Calculated properties

compound, symmetry, system, expt., functional, remark, result
Pb2Sn2Se2TeS, Cm, -1.6% strain applied along the [010] axis, -, PBEsol, -, volume 27.6 Å³ per atom
Cu7Al, P-6m2, -, -, PET-MAD-S 1.6 (machine-learned potential), -, volume 11.8 Å³ per atom
LaTeSe2O, P4/nmm, -, -, PBEsol, -, volume 23.1 Å³ per atom
TaRhNiLi, I-4m2, -, -, PBEsol, -, density of states within about 0.2 eV of the Fermi level 0.448 states/eV per atom; mean Fermi velocity 4.482 10⁵ m/s; shear modulus (Hill average) 53.68 GPa; Young's modulus (Hill average) 146.7 GPa; elastic constant C11 206.6 GPa; elastic constant C12 153.4 GPa
SrTiF5, C2/c, under 4.5 GPa, -, r2SCAN, -, largest spin moment on one atom 0.745 μB
Ga5AlN4As2, P3m1, -, -, HISS, -, volume 14.2 Å³ per atom
Be5Pt, F-43m, -, -, r2SCAN, -, lowest optical phonon at the zone centre (negative if imaginary) 284.2 cm⁻¹; mean lattice thermal conductivity at 300 K 19.70 W/(m K); mean lattice thermal conductivity at 300 K with a single isotope of each element 19.94 W/(m K)
Mo2RhS2Se4, P3m1, -, -, r²SCAN+rVV10, -, formation energy -0.55 eV per atom
Au3Rh, Pm-3m, -, -, PBEsol, doubtful, density of states within about 0.2 eV of the Fermi level 0.899 states/eV per atom
CsSiSe3, P-1, -, -, HSE06, -, calculated smallest direct gap 2.574 eV
bcc molybdenum, -, "(110) biaxial strain, ε = -1.6%", "Mo (Im-3m): product of resistivity and mean free path 6.2 10⁻¹⁶ Ω m² (film, 295 K, by Fuchs' model, Fuchs-Sondheimer fit of resistivity against thickness); unstrained Mo (Im-3m): plasma energy 7.46 eV (by Drude fit to optical constants)", r²SCAN+D3(BJ), -, "density of states within about 0.2 eV of the Fermi level 0.569 states/eV per atom; mean Fermi velocity 8.524 10⁵ m/s; Drude plasma energy (mean over directions) 9.001 eV; resistivity times mean free path, ρλ (mean over directions) 5.960 10⁻¹⁶ Ω m²; energy relative to the unstrained cell 12.86 meV/atom; mean in-plane stress, positive in tension -8.570 GPa"
strontium yttrium oxide (SrY2O4), Cmcm, using the SrSc2O4 cell parameters, -, r2SCAN, -, mean distance to the nearest neighbour 2.169 Å; mean distance from the Y site to its 6 nearest neighbours 2.194 Å
MgPd2O3, Immm, -, -, PBEsol, -, volume 10.6 Å³ per atom
LaYO3, P2/m, -, -, GAM, -, mean electronic relative permittivity 4.562; long-wavelength refractive index (mean over directions) 2.136
scheelite strontium tungstate, I41/a, -, -, PBEsol, -, volume 14.4 Å³ per atom
Ni4Au, C2/m, using the Pt4Au cell parameters, -, PBEsol+SOC, -, net magnetic moment 0.56 μB per atom
TiPtSi, P-62m, -, -, PBEsol, without LO-TO splitting, highest zone-center phonon frequency 410 cm⁻¹
Pt2Cu3, R-3m, "(0001) biaxial strain, ε = +2.4%", -, HSE06, -, calculated band gap 0.00 eV
Sc3CoIn2, P4/mmm, "(110) biaxial strain, ε = -1.2%", -, PBEsol, -, volume 19.0 Å³ per atom
Ag4Cl3Br, I-42m, +1.5% strain applied along the [001] axis, -, PBEsol, doubtful, mean electronic relative permittivity 4.417; long-wavelength refractive index (mean over directions) 2.102
NaLaAuP, F-43m, -, -, HSE06, -, calculated band gap 0.62 eV
KLiO, Cmce, -, -, LDA, -, calculated band gap 2.97 eV
GaAl4As2P3, I-4m2, -, -, PBEsol, -, calculated smallest direct gap 1.263 eV
YScGe2O7, C2, -, -, LDA (VWN), -, mean electron effective mass 0.47 electron masses
KLiSe, P-6m2, -, -, WC, -, calculated band gap 2.23 eV
magnesium germanium nitride (MgGeN2), R-3m, -, "MgGeN2 (Pna21): band gap 4.28 eV (film, optical transmittance)", PBEsol, -, calculated smallest direct gap 2.829 eV
In3GaAlP5, Cm, -, -, HSE06, -, calculated band gap 1.99 eV
LuH2S2Cl, P21/m, -, -, PBEsol, -, volume 17.2 Å³ per atom
Ga3AlN3As, Pm, -, -, HSE06, -, volume 13.5 Å³ per atom
TaAu5, C2/m, -, -, EAM (force field), doubtful: it relaxed to a cell whose proportions differ from the given one's by over 8%, volume 17.4 Å³ per atom
Cs3RbTe2, P-4m2, -, -, r²SCAN+D3(BJ), without LO-TO splitting, highest zone-center phonon frequency 83 cm⁻¹
Ti2RhAl3, P3m1, -, -, vdW-DF-C09, -, formation energy -0.31 eV per atom